First-principles data

crystal  symmetry  case  experiment  theory  remark  result
CHf2N2Zr2  I-4m2, no. 119  1/1 SL  -  PET-MAD-S 1.6 (machine-learned potential)  -  Hill-averaged shear modulus GH 138.1 GPa; Hill-averaged Young's modulus 331.0 GPa; second-order elastic constant C11 390.2 GPa; second-order elastic constant C12 72.08 GPa; second-order elastic constant C13 81.83 GPa; second-order elastic constant C33 394.4 GPa
Ag2AlGaO4  P-3m1, no. 164  3/3 SL  -  hybrid DFT (HSE06)  -  theoretical bandgap 2.25 eV
Na2O3Si  Cmc21, no. 36  -  -  r2SCAN+rVV10  -  theoretical bandgap 4.64 eV
SrNiAu2  R3m  -  -  PET-OMat-S (machine-learned potential)  -  cell volume per atom 22.9 Å3/atom
NbGeO4  P-421m  2 + 2 superlattice  -  LDA (VWN)  -  electronic density of states near the Fermi level (within about 0.4 eV) 0.304 states/eV per atom
NbSSe  R3m, no. 160  1/1 SL  -  PBEsol+DMFT  -  long-time d-shell moment in the paramagnet (maximum over sites) 0.183 Bohr magnetons; largest unscreened (instantaneous) d-shell local moment 1.692 Bohr magnetons; effective mass enhancement 1.127
CrMoP2  P-3m1, no. 164  3/3 SL  -  r2SCAN+rVV10  -  electronic density of states near the Fermi level (within about 0.4 eV) 0.509 states/eV per atom
Si2TiZr  Pmn21, no. 31  -  -  PET-MAD-S 1.6 (machine-learned potential)  -  formation energy -0.88 eV per atom
Zr3AlB  Pm-3m  -  -  DFT (r2SCAN)  -  D_calc 5.271 g/cm³; mean distance to the closest neighbouring atom 2.497 Å; a-axis length 4.612 Å; average distance d_avg from B to the 6 nearest atoms 2.306 Å
GeSnTe2  -  nanosheet, bilayer, one layer rotated by 180°, Sn over deeper-lying Te  -  rev-vdW-DF2  doubtful  work function Φ 5.04 eV
Se2Ta  R-3m, no. 166  -  -  DFT (LDA)  -  electronic density of states near the Fermi level (within about 0.4 eV) 0.472 states/eV per atom
Ca2HfTiSb4  P21/m  2 + 2 superlattice  -  r2SCAN-L  doubtful: it includes the strain energy of another functional's geometry  formation energy -0.80 eV per atom
Ag6HgInMg4  P21/m, no. 11  2/2 SL  -  DFT-PBEsol  -  formation energy -0.20 eV per atom
MgS2Zn  P3m1, no. 156  3/3 SL  -  BLYP+U  -  electron effective mass 0.22 m0
KTaO3  Pm-3m  -  band gap = 3.6 eV (perovskite)  DFT-PBEsol  -  theoretical bandgap 2.13 eV
AuIn4Sb  R-3m, no. 166  -  -  DFT (r2SCAN)  -  cell volume per atom 27.4 Å3/atom
MnP-type PdSi  Pnma  -  band gap = 0 eV (B31, a metal, no gap)  hybrid DFT (HSE06)  -  theoretical bandgap 0.00 eV
RbTlF2  Pmmn  2 + 2 superlattice  -  r2SCAN+rVV10  -  formation energy -2.36 eV per atom
Cs5KAs2  P-6m2  -  -  rSCAN  -  electronic density of states near the Fermi level (within about 0.4 eV) 0.406 states/eV per atom
GaInSe2  -  nanosheet, bilayer, one layer rotated by 180°, Se at the hollow site  -  DFT (LDA)  doubtful  conduction band minimum below the vacuum level 4.47 eV
Pt4Ti  R-3m, no. 166  -  -  mBEEF  -  electronic density of states near the Fermi level (within about 0.4 eV) 1.014 states/eV per atom
Ba2Ge4InPt2Sn  P4mm, no. 99  1/1 SL  -  DFT (r2SCAN)  -  electronic density of states near the Fermi level (within about 0.4 eV) 0.347 states/eV per atom
CCuInTb2  P4/mmm, no. 123  -  -  SevenNet-0 (machine-learned potential)  -  second-order elastic constant C44 24.66 GPa; highest Γ-point phonon frequency of the simulation cell 753.3 cm^-1; polycrystalline Poisson's ratio ν (Hill average) 0.347; polycrystalline longitudinal sound velocity 3.889 km s⁻¹; isotropic aggregate VS 1.884 km s⁻¹; θD from the mean sound velocity 230.6 K
GeSe2  P42/nmc  -  GeSe2 (phase not stated): formation enthalpy = -90 kJ/mol (298 K)  DFT (r2SCAN)  doubtful: it includes the strain energy of another functional's geometry  formation energy -0.27 eV per atom
CdK2PbRb2SnZn  Cm, no. 8  2/2 SL  -  PBE0  -  theoretical bandgap 1.13 eV
AsGd2O8V  Pmma, no. 51  2/2 SL  -  HISS  -  largest atomic spin magnetic moment 6.940 Bohr magnetons
CuAu-ordered CuInS2  -  -  CuInS2 (I-42d): electron mass = 0.16 m_e  DFT (r2SCAN)  -  electron effective mass 0.08 m0
Ti2Ir2SiGe  P-6m2  -  -  DFT-PBEsol  -  electronic density of states near the Fermi level (within about 0.4 eV) 0.653 states/eV per atom
K6OSe2  P-3m1, no. 164  -  -  hybrid DFT (HSE06)  doubtful: it includes the strain energy of another functional's geometry  formation energy -1.11 eV per atom
Co2RuW  Pmm2, no. 25  1/1 SL  -  DFT (LDA)  -  electronic density of states near the Fermi level (within about 0.4 eV) 0.999 states/eV per atom; largest atomic spin magnetic moment 0.000 Bohr magnetons
4H-Se2Sn  -  -  -  GLLB-SC  -  directional harmonic mean hole mass ⟨1/mh*⟩⁻¹ 0.500 m0
BiCuIn2Pd  P3m1, no. 156  -  -  MS2  -  electronic density of states near the Fermi level (within about 0.4 eV) 0.391 states/eV per atom